C11H12FIN4O3 (P1): theory against experiment

Volume: lab: 10.30 Å³/atom (293 K, diffraction) | calculated: r2SCAN+rVV10 9.72 Å³/atom; r2SCAN+D3(BJ) 9.891 Å³/atom; rVV10 9.854 Å³/atom; HSE06+D3 10.13 Å³/atom